Computed values

calcium aluminum tin oxide CaAl2SnO6 (R32); PBE0@PBE; calculated smallest direct gap 3.458 eV
SnS (tin monosulfide), 2D slab; DFT (r2SCAN) (remark: doubtful: it relaxed to a cell whose proportions differ from the given one's by over 8%); ionization energy 5.0 eV
SnSSe, 2D slab, uniaxial ε = -1.2% along the shortest lattice translation; optB88-vdW; hole mass (harmonic mean over directions) 0.374 m_e; energy relative to the unstrained cell 1.181 meV/atom; uniaxial stress, positive in tension -0.761 N/m
Sr4SiIBr3 (P-43m); DFT (PBE) (remark: doubtful: it includes the strain energy of another functional's geometry); energy of formation -1.3 eV/atom
GaN (gallium nitride); PW91; volume 12 Å³/atom; vs experimental value: volume = 11.52 Å³/atom (diffraction)
Hf3CrN4 (Pm-3m), on the lattice of Hf3TiN4; SevenNet-l3i5 (machine-learned potential); longitudinal speed of sound in a polycrystal 5.488 km/s; transverse speed of sound in a polycrystal 2.813 km/s; elastic Debye temperature 418.6 K
strontium ruthenium tantalum oxide Sr2RuTaO6 (P4/mmm); SevenNet-l3i5 (machine-learned potential); elastic constant C44 54.44 GPa; Poisson's ratio (Hill average) 0.322; longitudinal speed of sound in a polycrystal 6.146 km/s; transverse speed of sound in a polycrystal 3.152 km/s; elastic Debye temperature 446.0 K
chromium manganese phosphide Cr2MnP3 (P-3m1), using the Cr2MnAs3 cell parameters; DFT (PBEsol); spin polarisation near the Fermi level 15.18 %; largest spin moment on one atom 2.603 μB
CdZn5S5Se (P3m1), under biaxial strain of +1.6% in the (10-10) plane, other dimensions fixed; Stillinger-Weber (force field); energy relative to the unstrained cell 5.929 meV/atom; mean in-plane stress, positive in tension 2.664 GPa
InGa3As2Sb2 (Cmm2), biaxially strained by +1% in the (001) plane; DFT (PBE); lattice constant a 8.681 Å; lattice constant b 8.723 Å; lattice constant c 6.049 Å; density 5.201 g/cm³; mean distance to the nearest neighbour 2.605 Å; shortest distance from In to its first shell of neighbours 2.684 Å
hafnium tin telluride HfSnTe4 (I-4); DFT (PBE) (remark: doubtful: the gap is so narrow that the bands may be inverted); hole mass (harmonic mean over directions) 0.493 m_e
tin silicide Sn3Si5 (P-43m); DFT (LDA); hole mass (harmonic mean over directions) 0.178 m_e; shear modulus (Hill average) 47.15 GPa; Young's modulus (Hill average) 116.3 GPa; elastic constant C11 119.2 GPa; elastic constant C12 49.33 GPa